Crystal & Symmetry & Method & Remark & Cell volume per atom [Å^3/atom] & measured \\
\hline
NaScAg$_{2}$P$_{2}$ & P$\bar{6}$2m & PET-MAD-S 1.6 (machine-learned potential) & - & 18.3 & - \\
ordered MoSe$_{0.5}$S$_{1.5}$ & Cm & MACE-MPA-0+D3(BJ) (machine-learned potential) & - & 18.3 & - \\
quartz (silica) & P3$_{2}$21 & RPBE & - & 14.0 & volume 12.58 Å³/atom (diffraction) \\
ordered Cd$_{0.5}$Zn$_{0.5}$Se$_{0.75}$Te$_{0.25}$ & Cm & Stillinger-Weber (force field) & - & 26.5 & - \\
TiFe & R-3m & PET-OMat-S (machine-learned potential) & - & 12.9 & TiFe (Pm-3m): volume 13.18 Å³/atom (diffraction) \\
Ta$_{4}$V & Fmmm & MACE-MPA-0 (machine-learned potential) & - & 17.4 & - \\
ordered Sn$_{0.5}$Si$_{0.25}$Ge$_{0.25}$O$_{2}$ & Pmmm & SevenNet-0+D3(BJ) (machine-learned potential) & - & 10.6 & - \\
WMoN2 & Pnnm & PET-MAD-S 1.6 (machine-learned potential) & - & 10.0 & - \\
CuAu-ordered InGaP2 & P-4m2 & GGA-PBEsol & - & 22.6 & - \\
FeCo2Ni & I-4m2 & EAM (force field) & - & 11.2 & - \\
ordered In$_{0.5}$Ga$_{1.5}$NAs & Pm & GGA-PBEsol & - & 17.4 & - \\
hexagonal graphite (carbon) & - & DFT-LDA & - & 8.6 & volume 8.82 Å³/atom (diffraction) \\
CdCl$_{2}$ (cadmium chloride) & R$\bar{3}$m & PBEsol+D3 & - & 23.7 & volume 24.94 Å³/atom (diffraction) \\
CoNi2Al3 & P4/mmm & GGA-PBEsol & - & 11.6 & - \\
pyrite palladium diselenide & - & GGA-PBEsol & - & 19.4 & PdSe2 (Pbca): volume 21.20 Å³/atom (diffraction) \\
InGaN2 & Pmc21 & GGA-PBEsol & - & 13.2 & - \\
L12 PtNi$_{3}$ & Pm$\bar{3}$m & GGA-PBE & - & 12.2 & - \\
ordered Mg$_{0.5}$Cd$_{0.5}$S$_{0.5}$Se$_{0.5}$ & P3m1 & GGA-PBEsol & - & 25.3 & - \\
C14 HfAl$_{2}$ & P6$_{3}$/mmc & GGA-PBEsol & - & 16.9 & - \\
Re$_{3}$MoS$_{3}$Se$_{2}$Te$_{3}$ & Cm & PBE+D3(BJ) & - & 20.3 & - \\
ordered MgI$_{1.25}$Br$_{0.75}$ & Cm & r²SCAN+D3(BJ) & - & 31.7 & - \\
antiperovskite Fe$_{3}$AlC & - & GGA-PBEsol & doubtful & 10.1 & - \\
Sc$_{4}$Zr$_{3}$O$_{12}$ (scandium zirconate) & R$\bar{3}$ & SevenNet-0+D3(BJ) (machine-learned potential) & - & 12.2 & - \\
1T-SnSSe & - & PBE+D3(BJ) & - & 24.0 & - \\
TaCo$_{2}$Cu & P3m1 & EAM (force field) & - & 12.9 & - \\
ordered Mg$_{0.25}$Zn$_{0.75}$O & Amm2 & PET-OMat-S+D3(BJ) (machine-learned potential) & - & 12.6 & - \\
L12 MnNi3 & Pm-3m & GGA-PBE & - & 11.3 & volume 11.60 Å³/atom (diffraction) \\
Hf2CN & Pmmn & GGA-PBEsol & - & 11.8 & - \\
In (indium) & Cmce & MACE-MPA-0 (machine-learned potential) & doubtful: it relaxed to a cell whose proportions differ from the given one's by over 8% & 30.1 & In (I4/mmm): volume 26.14 Å³/atom (diffraction) \\
Ru$_{2}$Fe$_{4}$Co$_{5}$Ni & I4/mmm & GGA-PBEsol & - & 11.0 & - \\
CeRh$_{2}$P$_{2}$ & P4/nmm & GGA-PBEsol & - & 15.9 & - \\
Na$_{2}$S (sodium sulphide) & Pnma & MACE-MPA-0+D3(BJ) (machine-learned potential) & - & 20.4 & Na2S (Fm-3m): volume 23.39 Å³/atom (diffraction) \\